crystal & symmetry & system & method & remark & result & measured \\
\hline
(100)-oriented TiPd2Ag surface & Pmmn & 4.6-Å-thick slab & PBE & - & E_surf 1.23 J/m² & - \\
Li5Sn2 & R-3m & (0001) surface, 19.8 Å film & r2SCAN & - & E_vac − EF 3.60 eV & - \\
AlIn2GaP4 & P-42m & - & HSE06 & - & computed band-gap energy 2.07 eV & Al0.25Ga0.25In0.5P (alloy, F-43m): band gap = 2.25 eV (disordered alloy, at direct-indirect crossover composition) \\
Zr2Rh & I4/mcm & iron substituting for rhodium (Fe_{Rh}), 1 in every 8 substituted & r2SCAN & - & unit-cell edge length a 6.456 angstrom; lattice parameter c 5.703 angstrom; ⟨dNN⟩ (dopant site, 10-fold coordination) 2.750 angstrom; relative change in mean atomic volume -0.266 % & - \\
Si3CGe2 & P3m1 & - & PBEsol & - & ΔEf 0.34 eV per atom & - \\
(0001)-oriented hcp magnesium surface & - & 10.3-Å-thick slab & LDA & doubtful: it includes the strain energy of another functional's geometry & E_surf 0.63 J/m² & Mg (P63/mmc): mean surface energy = 0.79 J/m² \\
(0001)-oriented C40 chromium disilicide surface & - & 8.5-Å-thick slab & r2SCAN & doubtful & E_vac − EF 4.22 eV & CrSi2 (P6222): work function = 3.78 eV \\
Si2CN4 & Aea2 & - & LDA & - & computed band-gap energy 4.22 eV & - \\
palladium thiophosphate & P-3m1 & neutral sulfur-on-palladium antisite (S_{Pd}), supercell of 26 atoms & HSE06@PBE & - & computed widest DOS gap near the Fermi level EF 2.487 eV; computed highest occupied to lowest unoccupied eigenvalue gap 2.487 eV & undoped Pd3P2S8 (P-3m1): band gap = 2.12 eV \\
WMoTe4 & C2/m & sheet, 1-layer slab & r2SCAN & doubtful: it includes the strain energy of another functional's geometry & ΔEf -0.20 eV per atom & - \\
dihafnium sulfide & P6_3/mmc & - & PBE & - & electronic density of states near the Fermi level (within about 0.2 eV) 0.406 states/eV per atom & - \\
Ta3NbN4Br4 & P3m1 & - & LDA & - & V/N 16.5 Å³ per atom & - \\
Sn2SiGeO8 & Pm & - & mBJ & - & computed band-gap energy 2.75 eV & - \\
WMoN2 & Pmc21 & neutral N vacancy (next to 4 Mo and 2 W), 32-atom cell & optB88-vdW & - & electronic density of states near the Fermi level (within about 0.4 eV) 0.403 states/eV per atom & - \\
half-Heusler ZrCoSb & F-43m & - & LAK & - & computed band-gap energy 1.32 eV & - \\
ZnSiPAs & R3m & (11-20) surface, 7.7 Å film & LDA & - & mean nearest-neighbor separation 2.239 angstrom; vertical distance between the film's topmost and bottommost nuclei 6.529 angstrom; minimum atomic pair distance r_min 2.128 angstrom & - \\
fcc titanium & - & substitutional scandium (Sc_{Ti}), 1 in every 27 substituted & PBE & - & substitution energy E_sub 0.37 eV & - \\
hexagonal germanium dioxide & - & neutral oxygen vacancy (V_{O}), supercell of 27 atoms & PBEsol & - & average outward relaxation of the first-neighbor shell around the defect -0.262 angstrom; maximum atomic displacement in the host lattice 0.341 angstrom & - \\
GeSi4 & C2 & - & HSE06@PBE & - & computed band-gap energy 1.10 eV & Si0.8Ge0.2 (alloy, amorphous): optical gap = 1.62 eV (film, hydrogenated (a-Si1-xGex:H), glow discharge) \\
Cd2HgS3 & P3m1 & neutral mercury-on-cadmium antisite (Hg_{Cd}) (site 2 of 2), 24-atom supercell under -1% (0001) biaxial strain ({111} of the parent cubic lattice), pure-element chemical potentials & PET-OMat-S (machine-learned potential) & - & ΔEf 1.06 eV & - \\
(010)-oriented Ga4P2AsSb surface & Cm & 4.0-Å-thick slab & PBEsol & - & E_vac − E_CBM 3.74 eV & - \\
MoW2GeSi5 & Cm & - & PBEsol & - & mass per unit volume 9.161 g/cc; mean nearest-neighbor separation 2.600 angstrom; unit-cell edge length a 8.520 angstrom; b-axis lattice constant 3.219 angstrom; lattice parameter c 9.664 angstrom; angle between the a and c axes of the conventional cell 112.2 degrees & - \\
MoGeSi & I4mm & - & MACE-MPA-0 (machine-learned potential) & - & shear modulus (VRH average) 143.7 GPa; isotropic Young's modulus in the Voigt–Reuss–Hill (VRH) scheme 344.2 GPa; elastic stiffness constant C11 381.8 GPa; elastic stiffness constant C12 116.4 GPa; elastic stiffness constant C13 84.62 GPa; elastic stiffness constant C33 372.1 GPa & - \\
Al4As3P & P-43m & - & PBE0 & doubtful: it includes the strain energy of another functional's geometry & alloy formation enthalpy from the F-43m parent compounds AlAs and AlP 6.273 meV per atom & - \\